Computed values

formula  symmetry  system  method  remark  result  experiment
YTaSe2Te2  P-6m2  -  PBE+D3(BJ)  -  volumetric mass density 7.216 g cm⁻³; average nearest-neighbor distance ⟨dNN⟩ 2.811 Å; cell parameter a 3.837 Å; c-axis length 12.33 Å; mean Ta-site bond distance (CN = 6) 2.830 Å  -
galena (lead sulphide)  -  -  DFT (PBEsol)  -  volumetric mass density 7.736 g cm⁻³; average nearest-neighbor distance ⟨dNN⟩ 2.950 Å; cell parameter a 5.901 Å; mean Pb-site bond distance (CN = 6) 2.950 Å  density = 7.596 g/cm³ (300 K), a = 5.94 Å (295 K, synchrotron X-ray powder diffraction)
NbHfP2  P6_3mc  -  DFT (PBEsol)  -  volumetric mass density 8.295 g cm⁻³; average nearest-neighbor distance ⟨dNN⟩ 2.510 Å  -
cubic BaSnO3  Pm-3m  -0.5% uniaxial strain along [001]  r2SCAN meta-GGA  -  volumetric mass density 7.157 g cm⁻³; average nearest-neighbor distance ⟨dNN⟩ 2.235 Å; minimum distance from O to its nearest neighbors 2.057 Å; longest O–neighbour distance in the first coordination sphere 2.070 Å; ⟨ε⊥⟩ 0.119 %  unstrained BaSnO3 (cubic, Pm-3m): density = 7.24 g/cm³ (298 K)
PbSi3O8  C2  -  DFT (PBEsol)  -  volumetric mass density 3.776 g cm⁻³; average nearest-neighbor distance ⟨dNN⟩ 1.664 Å; cell parameter a 7.101 Å; b 7.049 Å; c-axis length 7.371 Å; angle β between the conventional lattice vectors a and c 90.76 degrees  -
Al2ScInO6  P2_1/c  -  DFT (PBE)  -  volumetric mass density 4.569 g cm⁻³; average nearest-neighbor distance ⟨dNN⟩ 1.851 Å; cell parameter a 8.511 Å; b 5.137 Å; c-axis length 5.158 Å; angle β between the conventional lattice vectors a and c 93.28 degrees  -
ScBPAs  R3m  -  DFT (PBEsol)  -  volumetric mass density 3.623 g cm⁻³; average nearest-neighbor distance ⟨dNN⟩ 2.142 Å; cell parameter a 3.560 Å; c-axis length 20.25 Å; mean Sc-site bond distance (CN = 4) 2.530 Å  -
VSSe  P-3m1  -  PBE+D3(BJ)  -  volumetric mass density 4.979 g cm⁻³; average nearest-neighbor distance ⟨dNN⟩ 2.389 Å; cell parameter a 3.218 Å; c-axis length 12.05 Å; mean V-site bond distance (CN = 6) 2.415 Å  -
PVC2  P6_3mc  -  PBE+D3(BJ)  -  volumetric mass density 4.279 g cm⁻³; average nearest-neighbor distance ⟨dNN⟩ 1.828 Å; cell parameter a 2.932 Å; c-axis length 11.04 Å; mean P-site bond distance (CN = 3) 1.806 Å  -
YAs3O8  Cm  -  DFT (PBEsol)  -  volumetric mass density 5.573 g cm⁻³; average nearest-neighbor distance ⟨dNN⟩ 1.874 Å; cell parameter a 13.56 Å; b 3.730 Å; c-axis length 5.208 Å; angle β between the conventional lattice vectors a and c 91.99 degrees  -
cubic lead titanium oxide  -  initial space group: Pm-3m  DFT (PBEsol)  doubtful  volumetric mass density 8.345 g cm⁻³  PbTiO3 (P4mm): density = 7.9 g/cm³ (single crystal)
IrCo2Si6  I4/mmm  -  DFT (PBE)  -  volumetric mass density 6.450 g cm⁻³; average nearest-neighbor distance ⟨dNN⟩ 2.337 Å; cell parameter a 3.820 Å; c-axis length 16.88 Å; mean Ir-site bond distance (CN = 8) 2.475 Å  -
TiSi2  Fm-3m  -  DFT (PBE)  -  volumetric mass density 3.285 g cm⁻³; average nearest-neighbor distance ⟨dNN⟩ 2.575 Å; cell parameter a 5.947 Å; mean Ti-site bond distance (CN = 8) 2.575 Å  TiSi2 (Fddd): density = 4.12 g/cm³ (X-ray density)
ordered Ta0.4Nb0.6C  Amm2  -  DFT (PBE)  -  volumetric mass density 10.02 g cm⁻³; average nearest-neighbor distance ⟨dNN⟩ 2.270 Å; cell parameter a 2.875 Å; b 15.28 Å; c-axis length 5.289 Å; mean C-site bond distance (CN = 6) 2.275 Å  -
Zr2HfCN2  I4/mmm  -  DFT (PBEsol)  -  volumetric mass density 9.281 g cm⁻³; average nearest-neighbor distance ⟨dNN⟩ 2.275 Å; cell parameter a 3.229 Å; c-axis length 13.76 Å; mean Zr-site bond distance (CN = 6) 2.288 Å  -
V2Cl  C222  -  r2SCAN meta-GGA  -  volumetric mass density 5.064 g cm⁻³; average nearest-neighbor distance ⟨dNN⟩ 2.388 Å; cell parameter a 3.217 Å; b 4.919 Å; c-axis length 5.691 Å; mean Cl-site bond distance (CN = 4) 2.476 Å  -
bismuth scandium oxide  R3m  -  DFT (PBEsol)  -  volumetric mass density 6.992 g cm⁻³; average nearest-neighbor distance ⟨dNN⟩ 2.046 Å; cell parameter a 5.800 Å; c-axis length 7.385 Å; smallest separation between any bismuth atom and another atom 2.175 Å  -
ordered Ge0.625Sn0.375  P3m1  -  DFT (PBEsol)  -  volumetric mass density 5.510 g cm⁻³; average nearest-neighbor distance ⟨dNN⟩ 2.576 Å; cell parameter a 4.237 Å; c-axis length 13.94 Å; mean Sn-site bond distance (CN = 4) 2.623 Å  -
wurtzite-derived beryllium silicon nitride  -  -  DFT (PBE)  -  volumetric mass density 3.186 g cm⁻³; average nearest-neighbor distance ⟨dNN⟩ 1.754 Å; cell parameter a 5.000 Å; b 5.775 Å; c-axis length 4.701 Å; smallest separation between any beryllium atom and another atom 1.768 Å  density = 3.24 g/cm³ (298 K, X-ray), a = 2.869, c = 4.668 Å (mean value; basic cell, superstructure ignored, on the paper's own axes)
stannous oxide  Fm-3m  -  r2SCAN+rVV10  -  volumetric mass density 6.907 g cm⁻³; average nearest-neighbor distance ⟨dNN⟩ 2.530 Å; cell parameter a 5.060 Å; smallest separation between any tin atom and another atom 2.530 Å  SnO (P4/nmm): density = 6.4465 g/cm³ (273 K, specific gravity, calcined at 300 C)
ordered CdS0.75Se0.25  P-43m  uniaxial strain ε = +2% along [110]  DFT (PBE)  -  volumetric mass density 4.779 g cm⁻³; average nearest-neighbor distance ⟨dNN⟩ 2.590 Å; minimum distance from Cd to its nearest neighbors 2.579 Å; longest Cd–neighbour distance in the first coordination sphere 2.669 Å; ⟨ε⊥⟩ -0.702 %  -
Ge2InSb3Se8  C222  -  DFT (PBEsol)  -  volumetric mass density 5.968 g cm⁻³; average nearest-neighbor distance ⟨dNN⟩ 2.773 Å; cell parameter a 7.944 Å; b 11.06 Å; c-axis length 7.959 Å; mean In-site bond distance (CN = 6) 2.786 Å  -
NbLaSr2O6  Pmm2  -  DFT (PBEsol)  -  volumetric mass density 4.882 g cm⁻³; average nearest-neighbor distance ⟨dNN⟩ 2.089 Å; cell parameter a 3.993 Å; b 7.832 Å; c-axis length 5.472 Å; mean La-site bond distance (CN = 5) 2.304 Å  -
AlCuMo2  P4/mmm  -  DFT (PBE)  -  volumetric mass density 8.004 g cm⁻³; average nearest-neighbor distance ⟨dNN⟩ 2.627 Å; cell parameter a 3.715 Å; c-axis length 4.246 Å; mean Mo-site bond distance (CN = 12) 2.756 Å  -